Simulation summary

Q: What does r2SCAN give for AuAs2 [Pbcn, no. 60]?
A: The net magnetization is 0.00 μB per atom.

Experiment gives ZnCl2 (I-42d) a formation enthalpy of -415.3 kJ/mol, or -1.435 eV/atom (α, 298 K).
Q: What does HSE06 give for ZnCl2 [I-42d]?
A: The heat of formation is -1.32 eV per atom.

Q: What does r2SCAN, for its lowest face give for Ra3MgAu5 [Pmmn, no. 59]?
A: The surface energy γ is 0.29 J/m2 and the workfunction ϕ is 1.97 eV.

Task: estimate the r2SCAN result for FeCo4ZnSi2 [P4/mmm, no. 123].
Answer: shear elastic modulus 109 GPa and elastic modulus (E) 283 GPa

Task: estimate the r2SCAN result for YTh2 [P6/mmm].
Answer: volume 33.1 Å3/atom

Task: estimate the DD-r2SCANH with spin-orbit coupling result for K12Hg2AsTe5 [R-3m, no. 166].
Answer: calculated electronic band gap 2.54 eV

Q: What does RPBE give for the (101) surface of NdNiAl [Pnma] (remark: on (101), next to Al, Nd and Ni)?
A: The DFT-RPBE N2 dissociation barrier starting from the gas-phase molecule is 0.34 eV, the RPBE energy barrier for N2 dissociation from the molecularly adsorbed state is 1.03 eV and the E_TS for N2 dissociation in RPBE is 0.34 eV.

Experiment gives TiSi2 (Fddd) a work function of 4 eV.
Q: What does r2SCAN give for a (10-11)-oriented C40 titanium disilicide surface?
A: The work function φ is 4.64 eV.

Task: estimate the r2SCAN result for a (001)-oriented Ca2Ti4O7 surface [I4/mmm, no. 139].
Answer: γ_surf 0.93 J/m2

Task: estimate the r2SCAN result for PtSbAs [P213].
Answer: volume 20.4 Å3/atom

Task: estimate the HSE06 result for Hf3TiO2N4 [Ibca, no. 73].
Answer: calculated electronic band gap 2.66 eV

In the lab, Bi2Se3 (R-3m) shows a formation enthalpy of -140.2 kJ/mol.
Task: estimate the r2SCAN+rVV10 result for Bi2Se3 (bismuth(III) selenide) [Pmmn, no. 59].
Answer: heat of formation -0.28 eV per atom

Q: What does PBEsol give for BaLa9Al2N8 [P4mm, no. 99]?
A: The bulk modulus is 85 GPa.

Q: What does r2SCAN+D4 give for CuRh2O3(OH) [P2_1/m, no. 11]?
A: The shear elastic modulus is 48 GPa and the elastic modulus (E) is 132 GPa.

Q: What does r2SCAN give for Y2WN2 [P4/nmm]?
A: The heat of formation is -1.46 eV per atom.

Q: What does vdW-DF-cx give for ScIn2Se4 [R-3m, no. 166]?
A: The heat of formation is -0.84 eV per atom.

Task: estimate the r2SCAN result for the (0001) surface of ZrVZn4 [P63mc].
Answer: γ_surf 1.70 J/m2

Q: What does r2SCAN give for Li3Cd2Zn2NbS8 [P-4, no. 81]?
A: The heat of formation is -1.07 eV per atom.

Q: What does HSE06 give for Li6O2Te [Pmmn, no. 59]?
A: The calculated minimum direct band gap is 2.16 eV, the calculated fundamental gap including spin–orbit effects is 2.02 eV, the ρ is 2.47 g/cm^3 and the energy relative to competing phases is 138 meV/atom.

Q: What does r2SCAN+U give for InCrO3 [P2_1/c, no. 14]?
A: The ρ is 6.34 g/cm^3.

In experiments on La2O3 (Ia-3), the volume is 18.62 Å³/atom (diffraction).
Task: estimate the r2SCAN+rVV10 result for La2O3 (lanthana) [R-3c, no. 167].
Answer: volume 17.4 Å3/atom

Q: What does r2SCAN give for LiCaGaN2 [P21/c]?
A: The calculated minimum direct band gap is 2.77 eV.

Q: What does r2SCAN give for BaAgZrSbO6 [P4/nmm, no. 129]?
A: The volume is 13.5 Å3/atom.

Q: What does r2SCAN give for Ta2Ga2N [P6_3/mmc, no. 194]?
A: The shear elastic modulus is 86 GPa and the elastic modulus (E) is 223 GPa.

Q: What does r2SCAN give for Hf3SnN2 [P6_3/mmc, no. 194]?
A: The volume is 14.8 Å3/atom.

As measured, KF (NaCl structure, Fm-3m) has a band gap of 11.0 eV (approximate value).
Q: What does r2SCAN give for KF [F-43m]?
A: The calculated minimum direct band gap is 5.97 eV.

Q: What does r2SCAN give for the (10-10) surface of Be3TaN3 [P-6m2] (remark: may be polar)?
A: The γ_surf is 2.13 J/m2.

Q: What does r2SCAN+rVV10, against HSE06's band edges give for germanium at the arsenic position in BiAs3O6 [Pc, no. 7] (remark: relaxed again to a b axis 8% shorter than its try's)?
A: The depth of the defect's deepest level from the nearer band edge is 1.96 eV, the donor level below the CBM is 2.37 eV and the acceptor charge transition level referenced to the VBM is 1.96 eV.

Q: What does r2SCAN give for Ba2YIn2O3 [P4/nmm]?
A: The heat of formation is -2.39 eV per atom.

Task: estimate the r2SCAN result for BaSr16Zn7W8O48 [P-1, no. 2].
Answer: ρ 6.79 g/cm^3, energy relative to competing phases 38 meV/atom and crystal binding energy relative to isolated atoms 5.71 eV per atom

Q: What does r2SCAN give for Ba2LaCu2TaO9 [P4/mmm, no. 123]?
A: The ρ is 7.59 g/cm^3, the energy relative to competing phases is 25 meV/atom, the crystal binding energy relative to isolated atoms is 5.78 eV per atom and the electronic DOS g(E_F) is 0.06 per eV per atom.

Task: estimate the BEEF-vdW result for GdRhO3 [Pnma] (remark: the magnetic order is undecided).
Answer: net magnetization 0.00 μB per atom